{"compound": "CdO", "space_group": "Pm-3m", "system": "at 12 GPa", "method": "r²SCAN-L", "density of states within about 0.2 eV of the Fermi energy [states/eV per atom]": 0.257, "average v_F [10⁵ m/s]": 1.488}
{"compound": "monoclinic K2Ti4O9", "space_group": "No. 12", "method": "r2SCAN meta-GGA", "remark": "doubtful", "harmonic average of the effective mass of holes over crystal directions [m0]": 5.038}
{"compound": "hexagonal MgCN2", "space_group": "No. 194", "method": "r2SCAN meta-GGA", "calculated energy gap [eV]": 4.13}
{"compound": "tetragonal MgLa2CoCu", "space_group": "No. 123", "system": "on the lattice of MgLa2CoAg", "method": "PBEsol+DMFT", "largest local d moment surviving at long times in the paramagnet [Bohr magnetons]": 0.037, "largest instantaneous d-electron local moment [Bohr magnetons]": 1.330, "quasiparticle mass enhancement": 1.050}
{"compound": "Hf2CAs", "space_group": "P63/mmc", "system": "+2% biaxial strain in the (0001) plane", "method": "SCAN", "calculated energy gap [eV]": 0.00}
{"compound": "tetragonal Mn3N2", "space_group": "No. 139", "system": "-1% biaxial strain in the (001) plane", "experiment": "unstrained Mn3N2 (I4/mmm): ordered moment = 3.4 μB (for Mn, 11 K, neutron powder diffraction)", "method": "OFR2", "remark": "not the ground state", "density of states within about 0.2 eV of the Fermi energy [states/eV per atom]": 0.618, "electron spin polarization in an energy window around E_F [%]": -48.30, "largest on-site spin moment [Bohr magnetons]": 2.857}
{"compound": "tetragonal Y2Co5P2", "space_group": "No. 123", "method": "DFT (PBEsol)", "volume per atom [Å³ per atom]": 13.5}
{"compound": "Ac2Lu4O8IBr", "space_group": "I4/mmm", "method": "DFT (PBEsol)", "ΔH_f [eV atom⁻¹]": -3.15}
{"compound": "Co8Cu", "space_group": "I4/mmm", "method": "TM", "remark": "doubtful: it includes the strain energy of another functional's geometry", "ΔH_f [eV atom⁻¹]": 0.05}
{"compound": "FeCoMnNi", "space_group": "P2/m", "method": "SevenNet-l3i5 (machine-learned potential)", "remark": "not the ground state; without LO-TO splitting", "highest optical phonon frequency at Γ [cm-1]": 309}
{"compound": "tetragonal CaRu2BSi2", "space_group": "No. 123", "method": "HSEsol", "density of states within about 0.2 eV of the Fermi energy [states/eV per atom]": 0.253}
{"compound": "tetragonal Ag2AlGaS4", "space_group": "No. 121", "method": "MVS", "harmonic average of the effective mass of holes over crystal directions [m0]": 0.642}